We ran SevenNet-l3i5 (machine-learned potential) on Cd4SeSTe2 in I-4 and found that its volume per atom is 31.9 Å³/atom. We ran DFT-r2SCAN on orthorhombic C6NbTa2Ti5 in Amm2, no. 38 and found that its volume per atom is 11.8 Å³/atom. We ran r²SCAN+D3(BJ) on triclinic Sb2Se2SnTe3 in P1, no. 1 and found that its volume per atom is 35.9 Å³/atom. We ran MACE-MPA-0 (machine-learned potential) on orthorhombic Ag2GeO3 in Cmc21, no. 36 and found that its volume per atom is 15.0 Å³/atom. When orthorhombic Al3Sr2 in Cmcm, no. 63 is calculated with DFT-HSE06, the volume per atom is 29.5 Å³/atom. We ran DFT-r2SCAN on tetragonal CuPt2W in P4/mmm, no. 123 and found that its volume per atom is 14.4 Å³/atom. When orthorhombic CdLi2Rb2Se4Zn in C222, no. 21 is calculated with DFT-r2SCAN, the volume per atom is 25.7 Å³/atom. We ran DFT-PBEsol on HgSnSe in P3m1 and found that its volume per atom is 26.4 Å³/atom. We ran MACE-MPA-0 (machine-learned potential) on monoclinic GeO8SiZr2 in C2, no. 5 and found that its volume per atom is 24.8 Å³/atom. We ran PET-OMAD-S (machine-learned potential) on rhombohedral GeSiSn3 in R3m, no. 160 and found that its volume per atom is 29.0 Å³/atom. We ran r²SCAN+D3(BJ) on orthorhombic RhSc3 in Pnma, no. 62 and found that its volume per atom is 20.9 Å³/atom. We ran DFT (LDA) on Ta3V3Si2 in R32 and found that its volume per atom is 14.2 Å³/atom. We ran PET-OMat-S (machine-learned potential) on orthorhombic OSnTi3 in Cmcm, no. 63 and found that its volume per atom is 15.1 Å³/atom. We ran DFT-r2SCAN on TlMnCl3 in Pnma and found that its volume per atom is 25.3 Å³/atom. When tetragonal Cu2Si2U in I4/mmm, no. 139 is calculated with DFT-PBEsol, the volume per atom is 15.1 Å³/atom. Measurements on it find a volume of 15.75 Å³/atom (diffraction). We ran DFT-r2SCAN on hexagonal In5Sr in P6/mmm, no. 191 and found that its volume per atom is 27.7 Å³/atom.